We ran DFT-PBE on the (11-20) Cd2CaAs2 surface in #164 (6.7 Å thick film) and found that its E_vac − E_VBM is 4.4 eV. We ran DFT-PBE on the (1 0 0) Zn5S2Se3 surface in #119 (6.0 Å thick film) and found that its E_vac − E_VBM is 5.7 eV. When SnO2 (rutile, P42/mnm) is measured, the ionisation energy is 8.5 eV. When the (1 0 0) rutile SnO2 surface (4.8 Å thick film) is calculated with DFT-r2SCAN, the E_vac − E_VBM is 8.4 eV. We ran DFT-PBEsol on a sheet of ZrSnS4 in P2/m (2 layers) and found that its E_vac − E_VBM is 6.5 eV. We ran DFT-r2SCAN on the (0 0 1) monoclinic Ag2CO3 surface (4.9 Å thick film) and found that its E_vac − E_VBM is 5.9 eV. We ran r²SCAN+D3(BJ)-ATM on the (11-20) ZnMgO2 surface in #166 (4.5 Å thick film) and found that its E_vac − E_VBM is 4.5 eV. When a freestanding sheet of GeBiSbTe4 in #11 (2 monolayers) is calculated with HSE06@PBE, the E_vac − E_VBM is 4.8 eV. In the lab, the (110) surface of ZnSe (F-43m) shows an ionisation energy of 6.82 eV ((110) face, photothreshold). We ran PBE0@PBE on the (110) surface of zinc-blende ZnSe in F-43m (10.0 Å film) and found that its E_vac − E_VBM is 6.7 eV. When the (11-20) AlInPAs surface in #160 (4.1 Å thick film) is calculated with r²SCAN+rVV10, the E_vac − E_VBM is 5.8 eV. When a sheet of GeSb2STe3 in R3m (1 layer) is calculated with DFT-HSE06 (remark: doubtful), the E_vac − E_VBM is 5.4 eV. We ran DFT-PBEsol on a freestanding sheet of GaInS2 and found that its E_vac − E_VBM is 6.4 eV. When a sheet of GeSb2Se2Te2 in R3m (2 layers) is calculated with DFT-HSE06 (remark: doubtful), the E_vac − E_VBM is 4.8 eV. When the (0001) Sc2O3 surface in #164 (5.5 Å thick film) is calculated with PW91, the E_vac − E_VBM is 7.1 eV. We ran PBEsol+D3(BJ) on a freestanding sheet of InS in #194 (1-layer) and found that its E_vac − E_VBM is 6.4 eV. When a freestanding sheet of Sb6SSe4Te4 is calculated with PBEsol+D3(BJ) (remark: doubtful), the E_vac − E_VBM is 5.1 eV. When the (100) surface of beta-Ga2O3 in C2/m (11.9 Å film) is calculated with DFT-PBE, the E_vac − E_VBM is 7.0 eV.